Calculated properties

compound  symmetry  case  expt.  functional  atomic volume [Å³/atom]
TaTiMo10  C2/m  -  -  DFT (PBEsol)  15
HfCoNiSi3  R3m  -  -  r2SCAN-L  15
RuAl2  Fddd  -0.5% biaxial strain in the (100) plane  -  DFT (r2SCAN)  14
TaWV2C4  P3m1  -  -  r2SCAN+SOC  10
Sr6Ir3Zn2Cd  Cm  -  -  DFT (LDA)  30
Ba2Ti3MnAs4O2  Fmmm  -  -  PET-OMat-S (machine-learned potential)  20
AgGaSe2O8  C2/m  -  -  r2SCAN+D4  13
MoNb2CN2  I4/mmm  -  -  PET-MAD-S 1.6 (machine-learned potential)  11
ZrCuGa2  P4/nmm  -  -  r2SCAN+rVV10  16
BaCdO2  P3121  -  BaCdO2 (Pnma): volume = 16.86 Å³/atom (diffraction)  MACE-MPA-0 (machine-learned potential)  21
In2GaAlN4  Pm  -  -  hybrid DFT (HSE06)  13
IrCuAl6  P4/mmm  -  -  OFR2  14
TaNbAs2P2  P-1  -  -  DFT (PBEsol)  17
Li3SbS4  I-42m  -  -  vdW-DF3-opt1  21
Cd4SSe2Te  P-4m2  -  -  PBEsol+U+SOC  29
In2Al2PAs3  Cm  -  -  DFT (LDA)  24